DFT results

We ran PET-OMat-S (machine-learned potential) on Cu2 Ga1 Mg3 Y3 [P6̄2m] and found that its bulk modulus K is 57 GPa. When neutral Nᵢ in Au12 Cu1 In3 [Amm2] (32-atom cell, from the pure elements) is calculated with PET-OMAD-S (machine-learned potential), the defect formation energy is 2.77 eV. When Au2 Ba1 Ca1 [P4/mmm] is calculated with MACE-MPA-0 (machine-learned potential), the bulk modulus K is 35 GPa. When Na1 P1 [P2₁2₁2₁] is calculated with r²SCAN, the cell volume per atom is 21.1 Å³/atom. As measured, it has a volume of 21.60 Å³/atom (diffraction). When Al1 Lu3 N1 [Pm3̄m] is calculated with r²SCAN (remark: doubtful: two programs disagree under PBEsol), the imaginary part of the refractive index at 589 nm is 3.094. We ran r2SCAN+D3(BJ) on a freestanding sheet of Cl1 Cu1 Se2 [P2₁/c] (2 layers) and found that its theoretical lowest direct bandgap is 0.960 eV. In the lab, bulk Cl1 Cu1 Se2 (P21/c) shows a band gap of 1.45 eV. When Hg1 La1 Pd3 Rh1 [R3m] is calculated with GGA-PBEsol, the formation enthalpy is -0.53 eV/atom. When Cu3 Ni1 Se8 Zn2 [Imm2] is calculated with r²SCAN, the mean interatomic distance between copper and its 4 nearest neighbouring atoms is 2.434 Å. When Co4 Ti3 V1 [P4/mmm] is calculated with SevenNet-0 (machine-learned potential), the lowest Γ-point phonon frequency excluding acoustic modes (imaginary reported as negative) is -30.65 cm^-1. When Ta_W (10-fold site) in Al4 W1 [Cm] (1 in 6) is calculated with r²SCAN, the lattice parameter along the a axis is 5.254 Å, the lattice parameter b is 17.75 Å, the cell parameter along the c axis is 5.209 Å, the avg. dopant–NN distance (10 neighbors) is 2.726 Å and the volume change per atom is 0.657 %. We ran BEEF-vdW on a (110)-oriented surface of Rh3 Ta1 Ti2 [P4/mmm] (6.2 Å film) and found that its vacuum work function is 4.38 eV. We ran r²SCAN on neutral V_Cd (next to 2 F and 4 O) in B3 Cd5 F1 O9 [Cm] (36-atom cell) and found that its total spin moment per cell is 2 Bohr magnetons and its largest atomic spin magnetic moment is 0.234 Bohr magnetons.